Calculations on monoclinic MgCd2ZnO4 [#8] (at 20 GPa) with HSE06@PBE yield a computed bandgap energy of 2.20 eV.
Calculations on cubic LiCdPtSn [#216] with WC yield a computed bandgap energy of 0.00 eV.
Calculations on HgCdTe2 [R3m] with rev-vdW-DF2 yield a computed bandgap energy of 0.00 eV.
Measurements on InAs (wurtzite, P63mc) find a band gap of 0.48 eV (nanostructure, 10 K, polarized photocurrent spectroscopy). Calculations on wurtzite indium arsenide [#186] (+3% biaxial strain in the (0001) plane) with LDA (VWN) yield a computed bandgap energy of 0.00 eV.
With DFT-PBE, we obtain for TiVSi4 [Amm2] (+3% uniaxial strain along [001], other dimensions held) a computed bandgap energy of 0.00 eV.
When LiMgBi (F-43m) is measured, the band gap is 0.4 eV (antifluorite type). Calculations on half-Heusler LiMgBi [#216] with optB88-vdW yield a computed bandgap energy of 0.51 eV.
In experiments on Li2ZrO3 (C2/c), the smallest direct gap is 5.5 eV (powder, UV-vis diffuse reflectance). With DFT-HSE06, we obtain for monoclinic lithium zirconate a computed bandgap energy of 5.55 eV.
Calculations on monoclinic MgCd2HgSe4 [#8] with DFT-PBEsol yield a computed bandgap energy of 0.56 eV.
With DFT-PBE, we obtain for monoclinic SnGeSi4O12 [#5] (-1% biaxial strain in the (001) plane) a computed bandgap energy of 3.67 eV.
With rev-vdW-DF2, we obtain for trigonal Hf3Se4Te2 [#164] a computed bandgap energy of 0.00 eV.
Calculations on hexagonal FeCo9 [#187] (at 3 GPa) with DFT (LDA) yield a computed bandgap energy of 0.00 eV.
Calculations on rhombohedral Nb5CN4 [#166] (at 3 GPa) with WC yield a computed bandgap energy of 0.00 eV.
With DFT (LDA), we obtain for YAH (yttrium orthoaluminate) a computed bandgap energy of 3.60 eV.
Calculations on orthorhombic GaAl2P3 [#44] with PW91 yield a computed bandgap energy of 1.61 eV.
Calculations on tetragonal Fe2Ni3 [#139] with WC yield a computed bandgap energy of 0.00 eV.
With DFT-PBEsol, we obtain for monoclinic Li3CuC2O6 [#12] (at 12 GPa) a computed bandgap energy of 1.15 eV.
Experiment gives PdS2 (Pbca) a band gap of 0.7 eV. With PBE+D3(BJ), we obtain for pyrite-type palladium disulfide [#205] a computed bandgap energy of 0.00 eV.
Calculations on ScIn2GaO6 [R3] (-3.6% biaxial strain in the (0001) plane, other dimensions held) with DFT-HSE06 yield a computed bandgap energy of 4.33 eV.
With GW (G0W0@PBE), we obtain for rhombohedral InGa2AlS6 [#146] a computed bandgap energy of 2.10 eV.
Calculations on rhombohedral ScIn3O6 [#146] (-0.8% biaxial strain in the (0001) plane) with PBE0 yield a computed bandgap energy of 4.31 eV.
Calculations on rhombohedral PbCdTe2 [#166] (+1% biaxial strain in the (11-20) plane, other dimensions held) with DFT-PBEsol yield a computed bandgap energy of 0.00 eV.
With B3LYP, we obtain for tetragonal ZnSnO2 [#99] (at 2 GPa) a computed bandgap energy of 2.49 eV.
With GW (G0W0@LDA), we obtain for CsTlIBr [P4/mmm] a computed bandgap energy of 4.39 eV.
With RPBE, we obtain for MnCdO2 [P4/mmm] (on the lattice of MgCdO2) a computed bandgap energy of 0.00 eV.